DFT results

[HISS] Mo5Ge3 in I4/mcm, +1.5% shear strain between [100] and [001]: density of states within about 0.4 eV of the Fermi level = 0.470 states/eV per atom
[HSE06] LiHg2AlSe4 in #121: calculated band gap = 1.62 eV
[MACE-MPA-0 (machine-learned potential)] Ba2Al3GaO8 in P3: volume = 15.8 Å³ per atom
[PBEsol] CsRbCd2SbP in P-3m1: bulk modulus = 26 GPa
[LDA] PbSb2O6 in #162, -4.5% (0001) biaxial strain: hole mass (harmonic mean over directions) = 0.594 m_e, energy relative to the unstrained cell = 53.32 meV/atom, mean in-plane stress, positive in tension = -13.66 GPa
[HSE06] Hf3Ti3CoSeS in #174: volume = 16.2 Å³ per atom
[PBEsol] Ga3PAs2 in I-4m2: lowest optical phonon at the zone centre (negative if imaginary) = 69.40 cm⁻¹
[PBEsol] Na2ZrSeO6 in R-3 (remark: doubtful): shear modulus (Hill average) = 80.00 GPa, elastic constant C44 = 68.48 GPa, Poisson's ratio (Hill average) = 0.273, longitudinal speed of sound in a polycrystal = 7.403 km/s, transverse speed of sound in a polycrystal = 4.140 km/s, elastic Debye temperature = 615.0 K
[PET-OMAD-S+D3(BJ) (machine-learned potential)] C7H16F3NO3S in #2: volume = 9.4 Å³ per atom [lab value: volume 10.01 Å³/atom (173 K, diffraction)]
[LDA] NiAs-type NbS in #194, -3% [1-100] uniaxial strain: calculated band gap = 0.00 eV
[v2-sregTM] Sc2Fe3Ir in #166, ++− spin pattern: net moment = 0.32 μB per atom
[LDA] WFe3 in P4/mmm (remark: doubtful: it includes the strain energy of another functional's geometry): energy of formation = 0.09 eV per atom
[r2SCAN] ZrIr2Au in #123, -1% [001] uniaxial strain: mean transverse strain = 0.351 %
[SOGGA] La3AuN3 in #123, uniaxial [100] strain of +2.25%, laterally clamped: density of states within about 0.2 eV of the Fermi level = 0.268 states/eV per atom, energy relative to the unstrained cell = 5.326 meV/atom, uniaxial stress, positive in tension = 4.372 GPa
[PBEsol] Pb2Ta2O7 in Fd-3m, on the lattice of Ca2Ta2O7: bulk modulus = 223 GPa
[MACE-MPA-0 (machine-learned potential)] MgCd3S3Se in #69: volume = 20.9 Å³ per atom